First-principles data

r2SCAN+rVV10 gives tetragonal InTlS2 in I4/mcm a volume of 25.2 Å³/atom. When InTlS2 (P63/mmc) is measured, the volume is 23.63 Å³/atom (diffraction). r2SCAN+U gives monoclinic NiTeO4 in P21/c a volume of 11.0 Å³/atom. r2SCAN+rVV10 gives monoclinic CoCl2 in P21/c a volume of 18.2 Å³/atom. When CoCl2 (R-3m) is measured, the volume is 21.09 Å³/atom (diffraction). r2SCAN+rVV10 predicts that monoclinic BiK3F6 in P21/c has a volume of 18.8 Å³/atom. r2SCAN predicts that cubic Sn2Pd in Fm-3m has a volume of 22.7 Å³/atom. Measurements on Sn2Pd (I41/acd) find a volume of 21.37 Å³/atom (diffraction). r2SCAN gives LaZrF7 in P21 a volume of 17.4 Å³/atom. r2SCAN predicts that HfRhGe in Pnma has a volume of 16.3 Å³/atom. r2SCAN+rVV10 predicts that tetragonal Pt2MoNb4Ta in P-4m2 has a volume of 16.8 Å³/atom. r2SCAN+rVV10 gives cubic Tl3PO4 in Fm-3m a volume of 17.9 Å³/atom. r2SCAN+D4 predicts that triclinic TaXeF7 in P1 has a volume of 18.0 Å³/atom. r2SCAN gives tetragonal Pt2LiB2 in I4/mmm a volume of 11.7 Å³/atom. PBE predicts that tetragonal IrTa5Si2 in I4/mcm (spin-paired calculation) has a volume of 16.5 Å³/atom. r2SCAN+rVV10 predicts that cubic RhTlCs2F6 in Fm-3m has a volume of 19.1 Å³/atom. r2SCAN+rVV10 predicts that rhombohedral Be3SbF9 in R3 has a volume of 13.3 Å³/atom. r2SCAN predicts that triclinic NbMgNa3O5 in P-1 has a volume of 11.3 Å³/atom. r2SCAN gives hexagonal BeYB2 in P63/mmc a volume of 12.1 Å³/atom. r2SCAN gives cubic NiCoLiSi in F-43m a volume of 10.2 Å³/atom. r2SCAN gives CsAuF6 in R-3 a volume of 17.8 Å³/atom. PBE predicts that trigonal NiRbIO6 in P312 has a volume of 16.0 Å³/atom. PBE gives hexagonal Fe2Sc13Sb3 in P-6 a volume of 22.1 Å³/atom. PBE gives monoclinic TiCu2Na2Se4 in Pm a volume of 23.6 Å³/atom. PBE gives tetragonal Al2Os5Ta5Li4 in I-42m a volume of 15.1 Å³/atom. r2SCAN gives orthorhombic FeK3As2 in Ibam a volume of 30.3 Å³/atom. PBE predicts that Fe2Hf5O13 in P2/m has a volume of 13.6 Å³/atom.